Calculated properties

ZrO in C2/m
functional: MACE-MPA-0 (machine-learned potential)
volume: 14 Å³/atom
experiment: ZrO (Fm-3m): volume 12.33 Å³/atom (diffraction)

SnLi2F6 in P4_2/mnm
functional: DFT (LDA)
volume: 11 Å³/atom

InCdSr4Si2 in Pmm2
functional: DFT-PBEsol
volume: 31 Å³/atom

Ti3ZrB2 in Cm
functional: mBEEF
volume: 14 Å³/atom

Zn4AgLa5 in P4/mmm
functional: DFT-r2SCAN
volume: 27 Å³/atom

InAlRb2As2O in P1
functional: DFT-r2SCAN
volume: 26 Å³/atom

NaK3O2 in P-3m1
functional: DFT-r2SCAN
remark: doubtful: it relaxed to a cell whose proportions differ from the given one's by over 8%
volume: 24 Å³/atom

AuTa2 in I4/mcm
functional: MACE-MPA-0 (machine-learned potential)
volume: 18 Å³/atom